First-principles data

- SrMnIn3 [Pm-3m, #221]: N12-SX net spin moment 0.0 μB per atom
- SrMg2Au2Sn2 [R-3m]: DFT-HSE06 density of electronic states g(E) within roughly 0.2 eV on either side of the Fermi level 0.189 states/eV per atom
- ScNi2TaO6 [R3, #146]: DFT-PBEsol length of lattice vector a 5.076 Å, lattice parameter c 14.18 Å, density 6.915 g/cm3, ⟨dNN⟩ 1.984 Å
- Zr2GaB [R-3m], +1% biaxial strain in the (11-20) plane: DFT-HSE06 average volume per atom 18 Å³ per atom
- C5H10N10O2 [P-1, #2], at a pressure of 2 GPa: r2SCAN+D3(BJ) theoretical lowest direct bandgap 3.478 eV
- KTlMnSnI6 [R3, #146]: PET-OMat-S (machine-learned potential) bulk modulus 17 GPa
- MgCd3Hf4Bi4 [Amm2, #38]: DFT-r2SCAN average volume per atom 25 Å³ per atom
- NbWCoCu [Pmm2, #25], with the lattice vectors of NbWIrCu: DFT-r2SCAN density of electronic states g(E) within roughly 0.2 eV on either side of the Fermi level 0.761 states/eV per atom, average Fermi velocity 3.386 10⁵ m/s
- Li2GeO3 [Cmc21]: SevenNet-0+D3(BJ) (machine-learned potential) average volume per atom 11 Å³ per atom; vs experiment: volume = 10.66 Å³/atom (diffraction)
- Ta2MoO8 [Cmm2], at 15 GPa: DFT-PBEsol conduction-band effective mass 0.57 m_e
- Li4In2Al2Se3S5 [P1]: DFT-PBEsol average volume per atom 22 Å³ per atom
- Ba4Rh2AgAuN2 [P4/mmm, #123], P4/mmm atomic arrangement with 0% mixed pairs: DFT-HSE06 density of electronic states g(E) within roughly 0.4 eV on either side of the Fermi level 0.340 states/eV per atom
- full-Heusler TiCo2Sn: DFT-PBEsol net spin moment 0.5 μB per atom; vs experiment: saturation moment per atom = 0.4925 μB (L2_1 Heusler, 5 K, SQUID magnetometry)
- C14H10Br2 [P21/c, #14], at a pressure of 1 GPa: r2SCAN+D3(BJ) conduction-band effective mass 2.63 m_e
- Y4CGa2 [I4/mmm, #139]: DFT-r2SCAN density 4.995 g/cm3, ⟨dNN⟩ 2.568 Å, length of lattice vector a 4.885 Å, lattice parameter c 14.13 Å, mean Ga-site bond distance (CN = 9) 3.214 Å
- NaCaLuH6 [P-6, #174]: PET-OMat-S+D3(BJ) (machine-learned potential) average volume per atom 10 Å³ per atom
- MgSiB4 [Cmmm, #65]: TM (remark: doubtful: it includes the strain energy of another functional's geometry) energy relative to the P6/mmm ordering -4.340 meV per atom
- Pu4BiAs3 [Pm-3m, #221]: DFT-r2SCAN density of electronic states g(E) within roughly 0.2 eV on either side of the Fermi level 1.280 states/eV per atom, spin polarization P close to the Fermi level 99.83 %, highest spin magnetic moment among all atomic sites 4.903 μ_B
- MgAg2SiSe4 [I-42m, #121]: DFT-HSE06 formation enthalpy -0.6 eV atom⁻¹
- S [P3221, #154], +1.5% strain applied along the [0001] axis: DFT (LDA) theoretical lowest direct bandgap 2.140 eV
- MgCu2SnS4 [P-42m]: DFT-PBEsol (remark: doubtful: the gap is so narrow that the bands may be crossed or inverted) theoretical E_gap 0.1 eV; vs experiment: MgCu2SnS4 (I-42m): band gap = 1.6 eV
- Hf2TaMn3 [R-3m]: DFT-PBEsol net spin moment 0.3 μB per atom
- LuMgSn2 [P4/nmm, #129]: PET-OMAD-S (machine-learned potential) average volume per atom 24 Å³ per atom
- U2RhCd8 [P4/mmm, #123]: PET-OMat-S (machine-learned potential) formation enthalpy 0.2 eV atom⁻¹